DFT results

r2SCAN predicts that the strontium zirconium tin oxide Sr₂ZrSnO₆ (No. 123) (on the lattice of Ba2ZrSnO6) has a calculated band gap E_g of 4.2 eV. RPBE predicts that N4 O4 Ta3 V1 (No. 8) (-1.5% uniaxial strain along [010]) has an average volume per atom of 13 Å^3/atom. r2SCAN gives Ge3 Si2 Sn1 (No. 156) (at 2 GPa) (remark: doubtful: the gap is so narrow that the bands may be crossed or inverted) a calculated minimum direct band gap of 0.168 eV. HSE06@PBE predicts that GaAlO3 (R3) (+1.5% biaxial strain in the (0001) plane) has a calculated minimum direct band gap of 4.984 eV. In experiments on GaAlO3 (alloy, R-3c), the band gap is 6.45 eV (film, XPS energy-loss onset). PBEsol0 predicts that fluorite-type barium fluoride (+1.6% uniaxial strain along [111], other dimensions held) has a calculated minimum direct band gap of 9.278 eV. Experiment gives unstrained BaF2 (Fm-3m) a smallest direct gap of 11.0 eV (far-UV reflectance). LDA gives NaCl-type cesium chloride (remark: without LO-TO splitting) a maximum zone-center phonon frequency (no LO-TO splitting) of 114 1/cm. Measurements on CsCl (Pm-3m) find a highest zone-centre phonon of 101 cm⁻¹ (film, far-infrared transmission). rigid-ion Morse (force field) gives BaSrTi2O6 (P4mm) (remark: doubtful) an average volume per atom of 12 Å^3/atom. PBEsol predicts that cubic boron phosphide has a unit cell dimension a of 4.520 Å, a crystal density of 3.005 g/cm3 and an average nearest-neighbor distance of 1.957 Å. Measurements on it find a = 4.54 Å (zincblende, 298 K) and a density of 2.97 g/cm³ (cubic, theoretical density). MACE-MPA-0 (machine-learned potential) gives fcc Ir (Fm-3m) (at 4.5 GPa) an average volume per atom of 14 Å^3/atom. In experiments on Ir (Fm-3m) at ambient pressure, the volume is 14.15 Å³/atom (diffraction). HSE06@PBE gives Na3AsS4 (I-43m) (on the lattice of Na3SbS4) a calculated minimum direct band gap of 2.804 eV. r2SCAN predicts that the sodium lithium fluoride Na₄LiF₅ (No. 139) (-1% biaxial strain in the (001) plane) has a strain energy E_s of 0.993 meV/atom and an avg. in-plane stress (+ = tension) of -1.428 GPa. PBE predicts that As1 B4 N2 P1 (No. 1) (+1% uniaxial strain along [001]) has an average volume per atom of 10 Å^3/atom. PBE gives the Mo-Al compound Mo₂Al (No. 225) an E_f of 0.8 eV/atom. HSE06@PBE predicts that the lutetium gallium aluminum oxide LuGaAl₂O₆ (No. 146) has a calculated minimum direct band gap of 6.017 eV. PBEsol predicts that Hf1 O2 Pb1 S1 (No. 123) (at 5 GPa) has an average volume per atom of 17 Å^3/atom. r2SCAN predicts that the tantalum niobium selenide Ta₂Nb₄Se₁₅ (No. 8) has an average volume per atom of 27 Å^3/atom. PBEsol predicts that Ge2 Pd3 Pt1 Si2 (No. 6) (at 4 GPa) has an average volume per atom of 15 Å^3/atom. PBE predicts that the potassium lithium niobium oxide KLiNb₂O₆ (No. 146) (remark: without LO-TO splitting) has a maximum zone-center phonon frequency (no LO-TO splitting) of 767 1/cm. PBE predicts that BaMnGe (P4/nmm) (-1.6% biaxial strain in the (001) plane) has a magnetic moment per atom of 0.0 Bohr magnetons per atom. PET-OMat-S (machine-learned potential) gives the indium gallium aluminum nitride InGa₃Al₂N₆ (No. 8) (+3.38% shear strain between [100] and [010]) a strain energy E_s of 4.167 meV/atom and a shearing stress of 3.303 GPa. PBEsol predicts that Ge3Si5 (P3m1) has a unit cell dimension a of 3.883 Å, a cell parameter along the c axis of 12.83 Å, a crystal density of 3.551 g/cm3 and an average nearest-neighbor distance of 2.380 Å. GW (G₀W₀@PBE) gives Sn2ZrS6 (P-3m1) a calculated band gap E_g of 1.9 eV. PBEsol predicts that Ge1 Si2 (No. 44) (-0.8% biaxial strain in the (001) plane) has an average volume per atom of 21 Å^3/atom. PBE predicts that GaInAsN (R3m) has a crystal density of 5.728 g/cm3, an average nearest-neighbor distance of 2.275 Å, a unit cell dimension a of 3.727 Å, a cell parameter along the c axis of 19.77 Å and an average N-site bond length (4 nearest neighbors) of 2.199 Å. LDA predicts that zirconium disulfide (No. 225) has an average DOS within approximately ±0.2 eV of the Fermi level of 0.216 states/eV per atom and a mean Fermi speed of 3.110 10⁵ m/s. PW91 predicts that InB2N3 (P3m1) (-3.6% uniaxial strain along [0001]) has an electron effective mass m* of 0.46 m_e. PBE gives the Lu-In compound LuIn₃ (No. 221) (on the lattice of LaIn3) a longitudinal wave velocity of the polycrystalline aggregate of 2.381 km/s, a speed of sound (shear waves, polycrystal) of 1.233 km/s and a Debye temperature from elastic constants of 135.7 K. Measurements on unstrained LuIn3 (AuCu3 type, Pm-3m) find a Debye temperature of 151 K (single crystal, Bloch-Grüneisen fit to resistivity). r2SCAN predicts that the Ag-Co-Sn compound Ag₂CoSn (No. 225) has an E_f of 0.4 eV/atom. PBE predicts that B1 In1 P1 Sb1 (No. 160) has an E_f of 0.1 eV/atom. PET-MAD-S 1.6 (machine-learned potential) gives the Na-Sn compound Na₉Sn₄ (No. 63) an average volume per atom of 28 Å^3/atom. In experiments on it, the volume is 28.99 Å³/atom (diffraction). PBE+D3(BJ) gives the indium gallium selenide InGaSe₂ (No. 160) a lowest q = 0 optical phonon frequency ν_opt (minus sign if imaginary) of 46.05 1/cm. PBE gives TaBGe2 (R3m) an E_f of 0.6 eV/atom.